DFT results

Crystal & Symmetry & System & Functional & Remark & Average volume per atom [Å³/atom] & lab value \\
\hline
SrPd2SnP & I4mm & (001) in-plane biaxial strain of +1.2% & GGA-PBEsol & - & 20 & - \\
AgGaO2 & Pna21 & -1% biaxial strain in the (100) plane & GGA-PBEsol & - & 13 & unstrained AgGaO2 (Pna21): volume 13.59 Å³/atom (293 K, diffraction) \\
RuIn2 & P4/mmm & - & GGA-PBEsol & - & 21 & - \\
ordered Sn0.4Ge0.6Te & R-3m & - & PET-OMat-S (machine-learned potential) & - & 29 & - \\
ordered SnSe0.25S0.75 & Cm & ordered Cm structure with 40% unlike-atom pairs & rev-vdW-DF2 & - & 25 & - \\
Ga4As3Bi & P-43m & - & r²SCAN & - & 25 & - \\
ScV2B6 & P6/mmm & ordered P6/mmm structure with 42% unlike-atom pairs & PET-OMat-S (machine-learned potential) & - & 8 & - \\
Pb2Zn2SeTe3 & Pmm2 & - & r²SCAN & - & 28 & - \\
U2Rh2Sn & P4/mbm & +3% biaxial strain in the (001) plane & GGA-PBEsol & - & 20 & - \\
Sr3Ni2O5 & Cmmm & - & r²SCAN & - & 14 & - \\
MgHgTe2 & Pmn21 & -1.5% uniaxial strain along [010] & GGA-PBEsol & - & 34 & - \\
Ge4Si3C & R3m & -3% biaxial strain in the (11-20) plane & r²SCAN & - & 18 & - \\
Pd5ZnAl2 & Cmmm & - & PET-OMat-S (machine-learned potential) & - & 15 & - \\
Au6In5 & C2/m & uniaxial strain ∥ [100]: -4.5% & HSE & - & 21 & - \\
SnO (tin monoxide) & Pca21 & uniaxial strain ∥ [100]: +3% & SCAN+rVV10 & - & 19 & unstrained SnO (P4/nmm): volume 17.46 Å³/atom (diffraction) \\
V2Ta3Si4 & P21/c & - & PET-OMat-S (machine-learned potential) & - & 15 & - \\
Sc8BiSbTe6 & Fmm2 & - & SevenNet-0 (machine-learned potential) & - & 26 & - \\
Pt7Ni & Fm-3m & - & HSE & doubtful: the run may have ended in a false, metastable or unconverged electronic or spin state & 15 & - \\
Pt3C & P6322 & - & rSCAN & - & 14 & - \\
C30H15IN9 & P1 & - & vdW-DF2 & - & 12 & volume 12.48 Å³/atom (293 K, diffraction) \\
Fe3Ni5 & R-3m & - & GGA-PBEsol & - & 11 & - \\
Mo4AuGeC2 & P-6m2 & - & HSE12s & - & 13 & - \\
RbVBr6 & F-43m & uniaxial strain ∥ [001]: +1.5% & r²SCAN & - & 35 & - \\
CsRbAg6Te4 & C2/m & uniaxial strain ∥ [001]: +1.6% & GGA-PBEsol & - & 36 & - \\
TaRh5 & Cmmm & - & r²SCAN+D3(BJ)-ATM & - & 14 & - \\
LiKSO4 & I-4 & - & GGA-PBEsol & - & 16 & LiKSO4 (P63): volume 14.12 Å³/atom (diffraction) \\
CsHgTlCl6 & P312 & uniaxial strain ∥ [11-20]: +3% & HSE & - & 36 & - \\
MgV2O5 & Cmcm & uniaxial strain ∥ [001]: +1.2% & GGA-PBEsol & - & 13 & - \\
TiW4Si3C8 & P3m1 & - & PET-MAD-S 1.6 (machine-learned potential) & - & 12 & - \\
CuAuSn & I4/mmm & +3% biaxial strain in the (001) plane & r²SCAN+SOC & - & 18 & - \\
Gd2BiO2 & I4/mmm & - & GGA-PBEsol & - & 20 & - \\
Ta3Nb3W4Mo4 & Amm2 & ordered Amm2 structure with 67% unlike-atom pairs & r²SCAN & - & 17 & - \\